First-principles data

Formula; Space group; System; experimental value; Method; Remark; Result
2H-tungsten(IV) telluride; -; free-standing 2D crystal, 3 layers; WTe2 (6-layer polytype, Pmn21): band gap = 0.03 eV (film, doped, 2 layers, 10 K, ARPES); HSE06@PBE; -; calculated band-gap energy 1.3 eV
ordered Mg0.375Zn0.625S; #6; neutral Zn-site vacancy (site 5 of 5), 32-atom cell; -; r2SCAN meta-GGA; -; "calculated widest gap in the density of states around EF 2.571 eV; calculated electronic gap between occupied and empty levels 0.045 eV"
ZnSiN2 (zinc silicon nitride); #160; (11-20) face, 7.6 Å film; -; MACE-MPA-0 (machine-learned potential); -; surface energy 1.0 J/m^2
PbMgO2; #99; -; -; DFT-LDA; -; calculated lowest direct band-gap energy E_dir 1.450 eV
ZrTi4N5; Immm; O substituting for N (site 1 of 3), 20% O; -; DFT (PBEsol); -; mean density of states in a window of roughly ±0.4 eV centred on EF 0.469 states/eV per atom
CoAgAl2; P4mm; (110) surface, 4.5 Å film; -; DFT (PBEsol); -; "mean density of states in a window of roughly ±0.2 eV centred on EF 0.821 states/eV per atom; maximum local spin moment 0.000 Bohr magnetons"
ilmenite-type magnesium metastannate; #148; (0001) face, 14.3 Å film; -; DFT (PBE); -; "average nearest-neighbour interatomic distance 2.029 Å; distance between the top and bottom atomic planes of the slab 12.42 Å; shortest interatomic distance d_min 1.913 Å"
PtNa4O4; #87; -; -; DFT (PBEsol); doubtful: a missing or small moment may come from starting with too little spin, or none; average distance between Pt and its 4 nearest neighbours 1.939 Å
wurtzite ZnO; P63mc; (10-10) surface, 11.4 Å film; bulk ZnO (P63mc): band gap = 3.37 eV (300 K); HSE06 hybrid DFT; -; calculated band-gap energy 2.4 eV
SnGe2SeTe2; #8; Au replacing Ge (site 1 of 2), 1 in 8; -; DFT (PBE); doubtful: it includes the strain energy of another functional's geometry; substitution energy 0.5 eV
ordered W0.5Mo0.5STe; #187; Bi replacing Te, 1 in 8; -; r2SCAN+rVV10; doubtful: it includes the strain energy of another functional's geometry; substitution energy 1.2 eV
Nb3AlC2; P63/mmc; neutral Nb vacancy (3-fold site), 48-atom cell, from the pure elements; -; r2SCAN+D3(BJ); -; energy of formation 4.2 eV
MoNbSe4; P-6m2; neutral Se vacancy (next to 3 Mo), 24-atom cell; -; GFN1-xTB (tight binding); doubtful: it relaxed to a cell whose proportions differ from the given one's by over 8%; mean density of states in a window of roughly ±0.4 eV centred on EF 0.649 states/eV per atom
Zn3BeS3Se; #156; (11-20) face, 5.6 Å film; -; DFT (PBEsol); -; electron affinity 3.5 eV
NiSi (nickel monosilicide); -; slab cut parallel to the (001) plane, about 8 Å thick, with Pt for the outermost Ni; -; DFT (PBE); -; workfunction 4.7 eV
Mo; Im-3m; (111) surface, 5.5 Å film; work function = 4.3 eV (single crystal, (111) face, thermionic emission); revPBE; -; workfunction 3.3 eV
Zr3GeO8; #121; -; -; MACE-MPA-0+D3(BJ) (machine-learned potential); -; ΔHf -3.2 eV/atom
B2NP; #160; (11-20) face, 5.8 Å film; -; HSEsol; -; electron affinity 3.9 eV
CsSrCl3 (cesium strontium chloride); #63; -; -; PBE+D3; -; directionally averaged hole effective mass (harmonic mean) 1.619 m0
ordered Sn0.5Ge0.5Te; #31; Bi replacing Sn, 25% Bi; -; LDA (VWN); -; mean density of states in a window of roughly ±0.4 eV centred on EF 0.214 states/eV per atom
ordered Ta0.25Nb0.75Ru; #65; -; -; DFT (PBEsol); -; V/N 15 Å³ per atom
ordered Ga0.5Al0.5P0.25As0.75; #115; neutral Al antisite on the As site (next to 2 Al and 2 Ga), under +0.5% of biaxial strain in the (001) plane (on the ordered crystal's own axes), 32-atom cell; -; r2SCAN+D3(BJ); -; "calculated widest gap in the density of states around EF 0.539 eV; calculated electronic gap between occupied and empty levels 0.000 eV"
WSeTe; #186; vanadium replacing W, under -1.5% of biaxial strain in the (0001) plane, 1 in 8; -; HSE06 hybrid DFT; -; "calculated widest gap in the density of states around EF 0.630 eV; calculated electronic gap between occupied and empty levels 0.000 eV"
ordered In0.5Ga0.25Al0.25N; #6; neutral Al antisite on the Ga site, 32-atom cell; -; HSE06 hybrid DFT; -; "calculated widest gap in the density of states around EF 1.981 eV; calculated electronic gap between occupied and empty levels 1.981 eV"